Simulation summary

PBE+D3(BJ) gives ScIn2Bi2As in P-6m2 an average volume per atom of 34.6 Å^3/atom.
GGA-PBE gives smithsonite (ZnCO3) in R-3c an average volume per atom of 9.8 Å^3/atom. When ZnCO3 (R-3c) is measured, the volume is 9.39 Å³/atom (diffraction).
GGA-PBEsol predicts that aluminium arsenide (AlAs) has a mean electronic dielectric constant ε_∞ of 9.549, an isotropically averaged refractive index n(λ → ∞) of 3.090 and a birefringence n_∥ − n_⊥ relative to the optic axis of 0.000. When it is measured, the electronic permittivity is 8.2 (zinc-blende) and the refractive index is 3.1 (approximate).
GGA-PBEsol predicts that K2TeBr3I3 in #160 has a theoretical E_g (direct) of 1.675 eV.
PET-OMAD-S (machine-learned potential) predicts that ScInAlN3 in #156 (-4.5% [1-100] uniaxial strain) has an average volume per atom of 10.4 Å^3/atom.
GGA-PBEsol gives WMoO6 in Cmcm (Cmcm order with 100% unlike pairs) (remark: doubtful: it includes the strain energy of another functional's geometry) an energy relative to the Pmm2 ordering of 2.741 meV atom⁻¹.
GGA-PBEsol gives ordered W0.5Mo0.5 in #166 (remark: without LO-TO splitting) a highest-frequency Γ mode without LO–TO splitting of 229 cm-1.
GW (G0W0 from PBE) gives cubic barium zirconium oxide (relaxed from Pm-3m) a theoretical E_g (direct) of 4.821 eV. Measurements on it find a smallest direct gap of 4.86 eV (cubic perovskite, UV-visible transmittance).
DFT-LDA predicts that ordered GeS0.5Se0.5 in #31 (remark: doubtful: it includes the strain energy of another functional's geometry) has a ΔH_f of -0.28 eV atom⁻¹.
DFT-LDA gives ordered Cd0.75Zn0.25S in #6 a harmonic mean of the directional hole effective masses of 0.313 m_e.
GGA-PBEsol predicts that strontium zirconium oxide (SrZrO3) in #99 (at 5 GPa) has an enthalpy relative to the Pm-3m phase of -4.55 meV atom⁻¹.
GGA-PBEsol predicts that Ba2ZrTiO6 in #123 has a theoretical E_g (direct) of 2.264 eV.
GFN1-xTB (tight binding) predicts that wurtzite InN in P63mc (at 3 GPa) has an elastic modulus C44 of 22.85 GPa. Measurements on InN (P63mc) find a C44 of 55 GPa (film, grazing-incidence inelastic x-ray scattering).
GGA-PBE predicts that HgCdC2O6 in #148 (+4.5% (0001) biaxial strain, out-of-plane dimension fixed) has a conduction-band effective mass of 0.53 m_e.
GGA-PBE predicts that a two-dimensional structure of LiCuBr2 has a valence band maximum below the vacuum level of 5.48 eV.
GGA-PBEsol predicts that MnSnNBi in #156 (remark: not the ground state) has a crystallographic density D_x of 7.764 g/cm³, a mean NN distance of 2.216 angstrom, a lattice parameter along the a axis of 3.347 angstrom, a lattice parameter c of 8.741 angstrom and an average Bi-site bond length (3 nearest neighbors) of 2.922 angstrom.